Simulation summary

Q: What does r²SCAN give for tetragonal Ga1 O2 Te1 Y1 in P4mm, No. 99?
A: The calculated electronic band gap is 0.0 eV.

Q: What does vdW-DF-cx give for rhombohedral Ca1 Cu2 Ni1 in R3m, No. 160?
A: The volume is 17 Å³ per atom.

Q: What does PBEsol give for CaMn2Sb2 in P21/m?
A: The bulk modulus is 56 GPa.
In experiments on CaMn2Sb2 (P-3m1), the bulk modulus is 42 GPa (single crystal, single-crystal XRD in a diamond anvil cell below 5.4 GPa).

Q: What does r²SCAN give for MgHfIrZn in F-43m?
A: The lowest ω_opt(Γ) (< 0 if imaginary) is 102.7 cm⁻¹, the dimensionless electron–phonon coupling λel-ph is 0.503 and the electronic MFP λe (T = 300 K) is 4.285 nm.

Q: What does HSE06 give for hexagonal Cu1 In3 Mg3 Ni2 in P6̄2m, No. 189?
A: The calculated electronic band gap is 0.0 eV.

Q: What does HISS give for tetragonal Au1 F1 Ra1 S1 in P4/nmm, No. 129 (same cell size and shape as RaAgSF)?
A: The calculated electronic band gap is 1.6 eV.

Task: estimate the GLLB-SC result for SiC in Imm2 (+3% biaxial strain in the (001) plane, other dimensions held).
Answer: calculated direct band gap 1.887 eV
In the lab, unstrained SiC (3C, F-43m) shows a smallest direct gap of 6.0 eV (298 K).

Task: estimate the PET-OMat-S (machine-learned potential) result for Ti6Nb3NiPd2 in Cmmm (+2.25% shear strain between [100] and [001]) (remark: without LO-TO splitting).
Answer: maximum zone-center phonon frequency (no LO-TO splitting) 253 cm⁻¹

Task: estimate the SOGGA result for cubic Pd1 Ru1 Si1 in F4̄3m, No. 216.
Answer: bulk modulus 221 GPa

Q: What does rev-vdW-DF2 give for γ-TiAl in P4/mmm?
A: The volume is 16 Å³ per atom.

Q: What does PBEsol give for rhombohedral Cd4 S1 Se2 Te1 in R3m, No. 160 ((101̄0) plane strained biaxially by +2%) (remark: without LO-TO splitting)?
A: The maximum zone-center phonon frequency (no LO-TO splitting) is 264 cm⁻¹.

Task: estimate the rVV10 result for orthorhombic B1 N1 in Fmm2, No. 42.
Answer: volume 9 Å³ per atom
When B1 N1 (F-43m) is measured, the volume is 5.91 Å³/atom (diffraction).